DFT results

| Formula | Symmetry | System | measured | Theory | Remark | Result |
|---|---|---|---|---|---|---|
| Y3PS2 | P-3m1 | neutral P interstitial, 24-atom cell, from the pure elements | - | MACE-MPA-0 (machine-learned potential) | - | E_form 2.54 eV |
| Fe3N2 | Pnma, No. 62 | (001) surface, 22.0 Å film | - | r2SCAN meta-GGA | - | surface energy σ 1.73 J/m² |
| BaCa2P2 | P-3m1, No. 164 | (10-11) surface, 3.6 Å film | - | HISS | - | computed Eg (direct) 2.266 eV |
| Mg2Al2Se5 | P-3m1, No. 164 | sheet, 2 layers | - | rev-vdW-DF2 | - | computed Eg (direct) 1.215 eV |
| HfZr4SSe9 | Cm | - | - | DFT-LDA | doubtful: it includes the strain energy of another functional's geometry | formation enthalpy -1.43 eV atom⁻¹ |
| YFeB | P4/nmm, No. 129 | (100) surface, 7.0 Å film | - | DFT (PBEsol) | - | computed band gap 0.00 eV |
| LuPtSn | P-62m | (10-10) surface, 19.1 Å film | - | DFT (PBEsol) | - | work function 3.72 eV |
| Cs2PbZn2S4 | C2/m | (010) surface, 8.1 Å film | - | r2SCAN meta-GGA | - | computed band gap 2.19 eV |
| Zn5S2SeTe2 | I-4m2 | (100) surface, 6.1 Å film | - | DFT (PBEsol) | - | surface energy σ 0.41 J/m² |
| half-Heusler HoAuPb | - | - | - | PBEsol+SOC | - | magnetization M 1.18 Bohr magnetons per atom |
| IrAlO4 | I4_1md, No. 109 | - | - | HSE06 hybrid DFT | - | volume per atom 9.6 Å³ per atom |
| SrSnS2 | Pmn21 | - | - | DFT (PBEsol) | - | G_VRH 27.11 GPa; Young's modulus (Voigt–Reuss–Hill average) 68.79 GPa; VRH Poisson's ratio 0.269; longitudinal wave velocity of the polycrystalline aggregate 4.409 km/s; polycrystalline transverse sound velocity 2.479 km/s |
| monoclinic ZrO2 | P21/c | Rh substituting for Zr, 1 in 8 | - | HSE06 hybrid DFT | doubtful: it includes the strain energy of another functional's geometry | energy of substitution 9.74 eV |
| purple plague (AuAl2) | Fm-3m, No. 225 | niobium incorporated on the gold sublattice (Nb_Au), 1 in 8 | - | r2SCAN meta-GGA | - | energy of substitution 3.31 eV |
| Mo2GaC MAX phase | P63/mmc | (10-10) surface, 10.5 Å film | - | r2SCAN meta-GGA | - | work function 4.07 eV |
| B2 iron monoaluminide | - | - | ordered moment 0 μB (for Fe) | rMS-RPBEl | - | mean density of states in a window of roughly ±0.4 eV centred on EF 1.077 states/eV per atom; spin polarisation of the electronic states near the Fermi level -68.65 %; max. atomic spin moment ms 0.659 μ_B |